Calculated properties

DFT-LDA gives a sheet of AlN (+0.8% uniaxial strain along a shortest lattice vector) a calculated band gap of 2.94 eV.

r2SCAN meta-GGA gives VMoSi4 (space group C2/m) a calculated band gap of 0.00 eV.

GW (G0W0 from PBE) predicts that monoclinic wolframite ScNbO4 has a calculated band gap of 5.19 eV. In experiments on it, the band gap is 4.8 eV (monoclinic wolframite-type, powder, UV-vis diffuse reflectance).

GFN1-xTB (tight binding) gives ordered Ge0.5Si2Sn0.5C2 (space group P3m1) (P = 4 GPa) a calculated band gap of 0.00 eV.

DFT-LDA gives MgAl2O4 spinel (space group Fd-3m) (P = 1.5 GPa) a calculated band gap of 5.35 eV.

DFT (PBEsol) predicts that the strontium lead zirconium oxide SrPbZr2O6 (space group Pmm2) (biaxial ε_∥ = +0.8%, (010) plane) has a calculated band gap of 3.32 eV.

DFT (PBEsol) predicts that Ge2Si (space group Imm2) has a calculated band gap of 0.43 eV.

DFT-LDA gives HfSSe (space group P3m1) a calculated band gap of 0.41 eV.

HSE06@PBE gives PbSnO2 (space group P4mm) (+2.4% biaxial strain in the (001) plane) a calculated band gap of 1.53 eV.

DFT-LDA gives MnZnSb2O7 (space group C2) (-1.6% [010] uniaxial strain) a calculated band gap of 0.00 eV.

GW (G0W0 from PBE) predicts that ordered Ge0.25Si0.75O2 (space group Cmmm) (biaxial ε_∥ = +3%, (001) plane) has a calculated band gap of 6.20 eV.

DFT-LDA gives the lead germanide PbGe (space group P63mc) (P = 4.5 GPa) a calculated band gap of 0.00 eV.

PBE+D3(BJ) gives ZnBi2TiO6 (space group P4mm) a calculated band gap of 1.66 eV.

DFT (PBEsol) gives the calcium titanium tin oxide Ca2TiSnO6 (space group P4/mmm) a calculated band gap of 1.78 eV.

DFT (PBE) predicts that ordered Ba0.5Sr0.5Sb2O6 (space group P2/m) (biaxial ε_∥ = -0.75%, (001) plane) has a calculated band gap of 2.92 eV.

DFT (PBE) predicts that ZnI2 (space group R-3m) has a calculated band gap of 1.61 eV. In experiments on ZnI2 (I41/acd), the band gap is 4.75 eV.